Computed values

Compound & Space group & Method & Remark & Volume [Å³ per atom] & expt. \\
\hline
intermetallic Mo$_{2}$WPt$_{12}$ & I4/m, No. 87 & PET-MAD-S 1.6 (machine-learned potential) & - & 15.2 & - \\
cesium potassium selenide (CsKSe) & P4/nmm, No. 129 & PBE0 & - & 40.2 & - \\
intermetallic Co$_{2}$CuSn$_{4}$ & R$\bar{3}$m, No. 166 & GGA-PBEsol & - & 18.1 & - \\
InGaAl10Sb2As10 & Fmm2 & MACE-MPA-0 (machine-learned potential) & - & 24.7 & - \\
Mg$_{2}$Cd$_{2}$SeTe$_{3}$ & Amm2, No. 38 & r²SCAN & doubtful & 32.6 & - \\
CoNiAl12 & P-1 & MACE-MPA-0 (machine-learned potential) & - & 15.4 & - \\
magnesium cadmium telluride (MgCdTe$_{2}$) & Cm, No. 8 & r²SCAN & - & 34.5 & - \\
intermetallic RuIr$_{5}$ & P4/mmm, No. 123 & r²SCAN & - & 14.1 & - \\
magnesium oxide (MgO) & - & MACE-MPA-0 (machine-learned potential) & - & 9.6 & volume = 9.34 Å³/atom (diffraction) \\
barium iridium platinum oxide (BaIrPtO$_{6}$) & P312, No. 149 & SevenNet-0 (machine-learned potential) & - & 15.7 & - \\
ScHfAg & Pnma & GGA-PBEsol & - & 20.1 & - \\
intermetallic Pd$_{2}$Pt$_{6}$In & Imm2, No. 44 & SevenNet-0 (machine-learned potential) & - & 16.1 & - \\
Pd$_{3}$Te$_{3}$Se & Cm, No. 8 & r²SCAN & - & 22.7 & - \\
iridium sulfide (Ir$_{3}$S$_{2}$) & R32, No. 155 & PET-OMAD-S (machine-learned potential) & - & 15.7 & - \\
Zn$_{2}$SnSe$_{3}$S & Cm, No. 8 & PET-MAD-S 1.6 (machine-learned potential) & - & 24.8 & - \\
intermetallic Co$_{2}$PdAu$_{6}$ & C2/m, No. 12 & GGA-PBEsol & - & 15.4 & - \\